B3LYP gives tetragonal TiO2 (P4_2/nmc, tetragonal) (lattice fixed to that of ZrO2) a theoretical minimum direct band gap of 3.840 eV. Experimentally, unstrained TiO2 (anatase, I41/amd) has a smallest direct gap of 3.5 eV. GW (G0W0@PBE) predicts that tetragonal Zn3MgO4 (I-42m, tetragonal) has a theoretical minimum direct band gap of 2.677 eV. Experimentally, Zn3MgO4 (alloy, P63mc) has a band gap of 3.83 eV (film, optical absorption).